| Crystal | Symmetry | Case | Theory | Result | experiment |
|---|---|---|---|---|---|
| rhombohedral bismuth phosphide (BiP) | #166 | at 0.5 gigapascals | HSE06 | computed band gap 0.0 eV | - |
| orthorhombic antimony(III) oxide (Sb₂O₃) | #56 | -2.25% axial strain in the [001] direction | PBEsol | volume 16 Å^3/atom | unstrained Sb2O3 (Pccn): volume = 16.56 Å³/atom (diffraction) |
| PbTaNbV2O11 | R3m | +1% biaxial strain in the (0001) plane | PBEsol | volume 15 Å^3/atom | - |
| trigonal Zn₃Cd₄MgS₈ | #156 | - | HSE06 | cell parameter a 4.014 Å; lattice parameter c 26.40 Å; density 4.176 g/cm³; mean nearest-neighbour (NN) spacing 2.427 Å | - |